Compound; Symmetry; System; Theory; Remark; Result; lab value
ReSi; P213; Cd substituting for Re, 1 in 16; DFT-PBEsol; -; substitution energy 2.45 eV; -
ZnSnAsP; Cc; -; DFT-PBEsol; -; volume 23.6 Å³ per atom; -
Pb3SSeTe; P3m1; -; PET-MAD-S 1.6 (machine-learned potential); -; energy of formation -0.62 eV per atom; -
(100) BaS2 surface; Cmmm; 10.8 Å thick layer; PBEsol+D3; -; work function 3.29 eV; -
TiNbRu2; P4/mmm; -; DFT-PBEsol; without LO-TO splitting; top optical phonon 298 cm⁻¹; -
Mg7Al; P-6m2; -; revPBE; -; density of states within about 0.4 eV of the Fermi level 0.421 states/eV per atom; -
LuTaO4; I41/amd; -; DFT-r2SCAN; -; "density 8.200 g/cm³; mean distance to the nearest neighbour 1.912 Å; lattice constant a 7.164 Å; lattice constant c 6.627 Å; mean distance from Ta to its 4 nearest neighbours 1.849 Å"; LuTaO4 (phase not stated): density 9.75 g/cm³
(010) ordered Hf0.5Ti0.5Si2 surface; Amm2; 7.2 Å thick layer; DFT-PBEsol; -; "mean distance to the nearest neighbour 2.487 Å; distance between the film's outermost nuclei 5.948 Å; shortest distance between two atoms 2.375 Å"; -
NaCl-type BaSe; -; -; DFT-r2SCAN; -; "lattice constant a 6.647 Å; density 4.892 g/cm³; mean distance to the nearest neighbour 3.324 Å; shortest distance between two atoms 3.324 Å"; a = 6.6 Å, density 5.02 g/cm³ (B1)
ordered In0.5Al0.5N; Cm; -; DFT-PBE; -; "lattice constant a 12.29 Å; lattice constant b 3.334 Å; lattice constant c 7.984 Å"; -
Li2AgBr3; C2/m; -; DFT-PBE; -; calculated smallest direct gap 2.809 eV; -
LiCoAs; P4/nmm; neutral As monovacancy (V_As), calculated in a cell of 24 atoms; DFT-PBEsol; -; "mean outward shift of the defect site's first shell of neighbours -0.021 Å; largest shift of a host atom 0.081 Å"; -
(100) HfO2 surface; P42/nmc; 8.8 Å thick layer; PET-OMat-S (machine-learned potential); -; surface energy 1.47 J/m²; -
BiTeCl; P63mc; neutral Bi-on-Te antisite, under -1% of biaxial strain in the (0001) plane (on the ordered crystal's own axes), 24-atom cell, from the pure elements; PBEsol+D3; doubtful: it includes the strain energy of another functional's geometry; defect formation energy 1.35 eV; -
B4Al4P6SbAs; Imm2; -; PET-OMAD-S+D3(BJ) (machine-learned potential); -; volume 16.3 Å³ per atom; -
(111) Ir2P surface; Fm-3m; 12.9 Å thick layer; r2SCAN+rVV10; -; density of states within about 0.2 eV of the Fermi level 0.357 states/eV per atom; -
2H-ScCuO2; -; neutral O monovacancy (V_O), calculated in a cell of 32 atoms; DFT-PBE; -; largest shift of a host atom 0.364 Å; -
ZrMoN2; P-6m2; (11-20) surface, 5.9 Å film; DFT (LDA); doubtful: it includes the strain energy of another functional's geometry; surface energy 2.69 J/m²; -
Mn2FeCo3P3; Amm2; -; PET-OMat-S (machine-learned potential); -; bulk modulus 191 GPa; -
Sn3S2Se4; -; sheet; PBE+D3; doubtful: it includes the strain energy of another functional's geometry; energy of formation -0.32 eV per atom; -
(11-20) ordered AlP0.5As0.5 surface; P3m1; 9.9 Å thick layer; HSE06@PBE; -; electron affinity 3.62 eV; -
ordered Ge2.5Si0.5N4; I-4; neutral N self-interstitial (N_i), calculated in a cell of 28 atoms; AM05; doubtful; calculated widest gap near the Fermi level 0.631 eV; -
Si; I41/amd; neutral H interstitial defect (H_i), (001)-oriented, in-plane biaxial strain of +1%, supercell size 32 atoms; AM05; -; "calculated widest gap near the Fermi level 0.233 eV; calculated gap between filled and empty levels 0.000 eV"; undoped Si (phase not stated): band gap 1.1 eV (indirect, bulk)
ordered PbSe0.2Te0.8; C2/m; -; DFT-PBE; -; volume 34.3 Å³ per atom; -